Compound  Space group  Case  Method  Remark  Result  expt.
HfTiZnCu  P4mm  -  mBEEF  -  average DOS within approximately ±0.2 eV of the Fermi level 0.410 states/eV per atom; mean magnitude of the group velocity on the Fermi surface 4.332 10⁵ m/s  -
Hf<sub>2</sub>ZrIr<sub>6</sub>Pt<sub>3</sub>  C2/m  +1.5% biaxial strain in (001), no Poisson relaxation  DFT-HSE06  -  average DOS within approximately ±0.4 eV of the Fermi level 0.342 states/eV per atom; energy difference ΔE with respect to the unstrained lattice 14.91 meV/atom; direction-averaged in-plane stress σ<sub>ip</sub> (positive for tension) 9.874 GPa  -
CaNiF<sub>6</sub>  R-3  -  DFT-HSE06  -  calculated E<sub>gap</sub> 4.35 eV  -
Nb<sub>2</sub>Cu  I4/mcm  -  DFT (LDA)  -  average DOS within approximately ±0.2 eV of the Fermi level 0.910 states/eV per atom  -
BaMgO<sub>2</sub>  P3<sub>1</sub>21  -  DFT-PBEsol  -  lowest zone-center optical phonon frequency (negative if imaginary) 76.69 cm-1; relative permittivity ε<sub>r</sub> (electronic contribution, averaged over directions) 3.715; n<sub>∞</sub> (orientational average) 1.927; linear birefringence (e-ray index minus o-ray index) 0.023  -
SrCr<sub>2</sub>C<sub>2</sub>  I4/mmm  -0.5% (001) biaxial strain  PET-OMat-S (machine-learned potential)  -  volume per atom 14.2 Å³/atom  -
CdHg<sub>3</sub>SeTe<sub>3</sub>  R3m  -  Stillinger-Weber (force field)  -  polycrystalline shear modulus in the Voigt-Reuss-Hill approximation 16.80 GPa; Hill-averaged Young's modulus 44.79 GPa; stiffness matrix element C11 69.06 GPa; stiffness matrix element C12 33.94 GPa; stiffness matrix element C13 30.96 GPa; stiffness matrix element C33 71.27 GPa  -
TiPtS<sub>2</sub>Se<sub>2</sub>  P-3m1  at 6 GPa  HSE06+D3(BJ)  -  lowest zone-center optical phonon frequency (negative if imaginary) 64.95 cm-1  -
half-Heusler HfRhBi  -  -  DFT-r2SCAN  -  directionally averaged hole effective mass (harmonic mean) 0.219 m0; polycrystalline shear modulus in the Voigt-Reuss-Hill approximation 56.13 GPa; Hill-averaged Young's modulus 148.5 GPa; stiffness matrix element C11 215.9 GPa; stiffness matrix element C12 101.6 GPa  -
Ta<sub>2</sub>W<sub>5</sub>  R-3m  -  OFR2  -  average DOS within approximately ±0.2 eV of the Fermi level 0.378 states/eV per atom  -
SnSi<sub>4</sub>C<sub>5</sub>  Imm2  -  vdW-DF-C09  -  calculated direct band gap 0.949 eV  -
LaFBrI  R3m  -  vdW-DF-C09  -  conduction-band effective mass 1.34 m0  -
ZnTl<sub>2</sub>SnSb<sub>4</sub>  I-42m  -  DFT-r2SCAN  -  average DOS within approximately ±0.2 eV of the Fermi level 0.039 states/eV per atom  -
Sr<sub>2</sub>CuO<sub>2</sub>Cl  R-3m  -  optB88-vdW  -  calculated E<sub>gap</sub> 2.47 eV  -
C15 TiCo<sub>2</sub>  -  -  PET-OMat-S (machine-learned potential)  -  volume per atom 12.2 Å³/atom  volume 12.55 Å³/atom (diffraction)
Ti<sub>2</sub>MoRu  Fm-3m  -  rSCAN  -  E<sub>f</sub> -0.42 eV atom⁻¹  -
Fr<sub>3</sub>HBrCl  C2/m  -  rMS-RPBEl  -  E<sub>f</sub> -1.24 eV atom⁻¹  -
BaMg<sub>3</sub>O<sub>4</sub>  Cmmm  -  DFT (LDA)  without LO-TO splitting  top zone-centre optical mode 592 cm-1  -
LiCuInAlTe<sub>4</sub>  I-4  -  DFT-PBEsol  -  bulk modulus K 39 GPa  -
LaMnNbO<sub>6</sub>  P312  -  DFT-HSE06  -  largest single-site spin moment (m<sub>max</sub>) 2.749 μ_B  -
In<sub>4</sub>GaAs<sub>3</sub>Sb<sub>2</sub>  R3m  +1.5% (11-20) biaxial strain  DFT-PBEsol  -  volume per atom 30.2 Å³/atom  -
GeSi<sub>6</sub>C<sub>7</sub>  I-4m2  at the lattice parameters of SnSi<sub>6</sub>C<sub>7</sub>  rev-vdW-DF2  -  calculated E<sub>gap</sub> 1.40 eV  -
rutile TiO2  P42/mnm  -  DFT-HSE06  -  calculated E<sub>gap</sub> 3.44 eV  band gap 3.0 eV (rutile)
Cd<sub>3</sub>Zn<sub>3</sub>Se<sub>5</sub>Te  P3m1  -  PBEsol+D3  -  directionally averaged hole effective mass (harmonic mean) 0.257 m0  -